Calculated properties

| Formula | Space group | Case | Method | Remark | Theoretical band gap [eV] | experiment |
|---|---|---|---|---|---|---|
| Fe4PdNi7 | P-1 | (001) surface, 12.3 Å film | HSE06 | - | 0.00 | - |
| orthorhombic BiInS3 (001) | Pnma, #62 | 6.5 Å film | GW (G0W0 from r2SCAN) | - | 3.37 | BiInS3 (Pnma): band gap = 1.3 eV (film, 500 nm, optical absorption) |
| orthorhombic SrNiGe2 (100) | Cmmm, #65 | 10.3 Å film | HSE06 | - | 0.00 | - |
| hexagonal Ag3Te (0001) | P63/mmc, #194 | 7.1 Å film | LDA | - | 0.00 | - |
| rhombohedral lanthanum manganite | - | - | r2SCAN | - | 0.00 | LaMnO3 (orthorhombic perovskite, Pnma): band gap = 1.3 eV |
| monoclinic Sr2UCu2S5 (010) | C2/m, #12 | 7.8 Å film | HSE12 | - | 1.32 | - |
| monoclinic ordered PtS1.5Se0.5 | C2/m, #12 | - | HSEsol | - | 1.47 | - |
| rhombohedral LaNiAl4Ge2 (10-10) | R-3m, #166 | 5.9 Å film | HSE06 | - | 0.00 | - |
| KCN | Pmmn | - | HSE06 | - | 6.98 | - |
| orthorhombic PdNiTe (010) | Pnma, #62 | 3.7 Å film | r2SCAN | doubtful: the gap is so narrow that the bands may be crossed or inverted | 0.10 | - |
| tetragonal Mo3Cr (110) | P4/mmm, #123 | 8.7 Å film | r2SCAN | - | 0.00 | - |
| rhombohedral Ti2Ru4PtAl3 | R3m, #160 | - | HSE06 | - | 0.00 | - |
| triclinic ordered Sn1.5Ge1.5Cl8 | P1, #1 | - | DD-RSH-CAM+SOC | - | 3.35 | - |
| monoclinic Ga3P2Sb | Cm, #8 | - | HSE06 | - | 0.85 | Ga3P2Sb (alloy, F-43m): band gap = 1.65 eV (film) |
| Fe2Ge | - | (110) film, about 11 Å thick, with Ru for the outermost Fe | HISS | - | 0.00 | - |
| Pd2Cu2Sn | C2/m | (100) surface, 12.6 Å film | HSE06 | - | 0.00 | - |
| tetragonal Sr8Ag (001) | I4/mmm, #139 | 8.8 Å film | HISS | - | 0.00 | - |
| tetragonal Ir3PtAl4 (110) | P4/mmm, #123 | 8.2 Å film | HSE06 | - | 0.00 | - |
| orthorhombic BaSr3Ir8Cu2Sb6 | Fmm2, #42 | - | PBEsol | - | 0.00 | - |
| alpha-cristobalite silica (001) | P41212, #92 | 8.8 Å film | GW (G0W0 from r2SCAN) | - | 7.75 | bulk SiO2 (quartz, P3121): band gap = 9.0 eV (approximate) |
| tetragonal AgAl3In2Se8 | P-4, #81 | - | HSE06 | - | 1.42 | - |
| trigonal TeP2O6Cl2 | P-3, #147 | - | r2SCAN+D3(BJ) | - | 4.10 | - |
| K2NiF4-type dicalcium silicate (100) | - | 8.9 Å film | SG4 | - | 2.58 | - |
| hexagonal W2MoN3 (11-20) | P-6m2, #187 | 8.5 Å film | r2SCAN+rVV10 | - | 0.00 | - |
| La4PdPt3Ge4N4 | I-42m | - | PBEsol+DMFT | - | 0.00 | - |
| orthorhombic Zr2CoSi (010) | Pmc21, #26 | 10.6 Å film | PBEsol | - | 0.00 | - |
| Ag6SnSb | P-6m2 | - | r2SCAN+rVV10 | - | 0.00 | - |
| tetragonal MgSc3Fe2 (110) | P4/mmm, #123 | 8.8 Å film | r2SCAN | - | 0.00 | - |
| Hf2MoRu | P4/mmm | - | HSEsol | - | 0.00 | - |
| CuInGa3 | P21/m | (010) surface, 7.8 Å film | HSEsol | - | 0.00 | - |
| tetragonal GaAl2AsSb2 (100) | I-4m2, #119 | 4.2 Å film | HSE06 | - | 1.90 | - |
| tetragonal Ti2Mo2Rh | I4/mmm, #139 | - | HSE06 | - | 0.00 | - |